{"formula": "K2AgAs", "sg": "P63/mmc", "xc": "PBEsol", "cell volume per atom [Å³/atom]": 28, "experiment": "K2AgAs (C2221): volume = 29.86 Å³/atom (diffraction)"}
{"formula": "trigonal TiO₂", "sg": "P3₁21", "case": "[0001] axis strained uniaxially by -1%", "xc": "WC", "remark": "doubtful: the cells may differ in a second way, such as a distortion that only some of them made, so their differences needn't come from the stated change", "reciprocal of the direction-averaged inverse hole effective mass [m0]": 2.086, "E_strained − E_unstrained [meV/atom]": -9.815, "tension-positive uniaxial stress [GPa]": 1.718, "experiment": "unstrained TiO2 (anatase, I41/amd): hole mass = 0.8 m_e (298 K)"}
{"formula": "tetragonal Sr₂RuHfO₆", "sg": "I4/m", "xc": "MACE-MPA-0 (machine-learned potential)", "cell volume per atom [Å³/atom]": 13}
{"formula": "NbW2CN2", "sg": "Cm", "case": "+1.5% biaxial strain in the (001) plane", "xc": "PET-MAD-S 1.6 (machine-learned potential)", "E_strained − E_unstrained [meV/atom]": 7.582, "average in-plane normal stress (+ tensile, − compressive) [GPa]": 7.708}
{"formula": "trigonal InVTe₃", "sg": "P3m1", "case": "+1% (0001) biaxial strain", "xc": "PBE+D3(BJ)", "strain component in the direction normal to (0001) [%]": -0.665}
{"formula": "monoclinic Ag₅CuSn₂", "sg": "Pm", "case": "[001] axis strained uniaxially by -1%", "xc": "RPBE", "calculated Eg [eV]": 0.0}
{"formula": "rhombohedral ScBi₂FeO₆", "sg": "R3", "case": "[0001] axis strained uniaxially by -1.5%", "xc": "PBEsol", "remark": "not the ground state", "mean strain normal to the load axis [%]": 0.263}
{"formula": "rhombohedral ordered Sn₀.₅Ge₀.₅", "sg": "R3̄m", "xc": "PBE", "cell volume per atom [Å³/atom]": 30}
{"formula": "orthorhombic Cd₅ZnP₂BiAs", "sg": "Amm2", "case": "+3% biaxial strain in (001), no Poisson relaxation", "xc": "PBEsol", "calculated Eg [eV]": 0.0}
{"formula": "hexagonal ZrMoCS", "sg": "P6₃mc", "case": "P3m1 ordering, 100% unlike pairs", "xc": "PBEsol", "volumetric mass density [g/cm3]": 7.008, "average nearest-neighbor distance ⟨dNN⟩ [Å]": 2.294}
{"formula": "trigonal V₂SSe₂", "sg": "P3̄m1", "case": "under 2 GPa", "xc": "PBE+D3(BJ)", "lattice parameter along the a axis [Å]": 3.468, "volumetric mass density [g/cm3]": 4.760, "average nearest-neighbor distance ⟨dNN⟩ [Å]": 2.262, "min. V–1NN distance [Å]": 2.157, "d_max from V to its first coordination shell [Å]": 2.419}
{"formula": "tetragonal MnRuGa₃", "sg": "P4̄c2", "xc": "PBE", "highest spin magnetic moment among all atomic sites [Bohr magnetons]": 3.210}
{"formula": "PtPdCo4", "sg": "R-3m", "xc": "EAM (force field)", "lowest zone-center optical phonon frequency (negative if imaginary) [cm⁻¹]": -92.15}
{"formula": "orthorhombic W₆Ag", "sg": "Fmmm", "case": "+1.6% (100) biaxial strain", "xc": "PBE", "calculated Eg [eV]": 0.0}
{"formula": "trigonal AgNi₂Al", "sg": "P3m1", "case": "-3.6% (101̄0) biaxial strain", "xc": "MACE-MPA-0 (machine-learned potential)", "E_strained − E_unstrained [meV/atom]": 24.38, "average in-plane normal stress (+ tensile, − compressive) [GPa]": -8.196}
{"formula": "tetragonal NaBiS₂", "sg": "P4/mmm", "xc": "PBE+D3(BJ)", "energy per atom referenced to the R3̄m structure [meV/atom]": 84.23}
{"formula": "hexagonal ordered W₀.₅Mo₀.₅Se₂", "sg": "P6̄m2", "case": "+1.5% (0001) biaxial strain", "xc": "r2SCAN", "calculated smallest valence-to-conduction band gap at the same k-point [eV]": 1.281, "experiment": "unstrained W0.5Mo0.5Se2 (alloy, P63/mmc): smallest direct gap = 1.6 eV (80 K, reflectance)"}
{"formula": "tetragonal RuO₂", "sg": "P4₂/mnm", "case": "under 3 GPa", "xc": "rSCAN", "density of states N(E) averaged over approximately EF ± 0.2 eV [states/eV per atom]": 0.496}
{"formula": "K4AsF", "sg": "R-3m", "xc": "PBEsol", "calculated smallest valence-to-conduction band gap at the same k-point [eV]": 0.488}
{"formula": "cubic SrMoO₃", "xc": "PET-OMat-S (machine-learned potential)", "G_Hill [GPa]": 51.82, "E_VRH [GPa]": 139.6, "C11 [GPa]": 215.8, "C12 [GPa]": 120.0, "C44 [GPa]": 54.63, "νH": 0.347, "experiment": "shear modulus = 70 GPa (cubic perovskite)"}
{"formula": "T2-Mo₅B₂Si", "case": "-2.4% (001) biaxial strain", "xc": "r2SCAN", "density of states N(E) averaged over approximately EF ± 0.4 eV [states/eV per atom]": 0.565, "E_strained − E_unstrained [meV/atom]": 22.90, "average in-plane normal stress (+ tensile, − compressive) [GPa]": -12.51}
{"formula": "Cd3ZnTe4", "sg": "P-43m", "xc": "PBE", "remark": "doubtful", "orientationally averaged electronic relative permittivity εr,∞": 9.793, "static refractive index n(0) averaged over directions": 3.129}
{"formula": "orthorhombic WMoIrCoCu₄", "sg": "Amm2", "case": "-0.5% (001) biaxial strain", "xc": "PET-OMat-S (machine-learned potential)", "cell volume per atom [Å³/atom]": 13}
{"formula": "orthorhombic MnFe₂Pd₄Ni₅", "sg": "Pmm2", "xc": "LDA (VWN)", "net spin moment [μB/atom]": 1.2}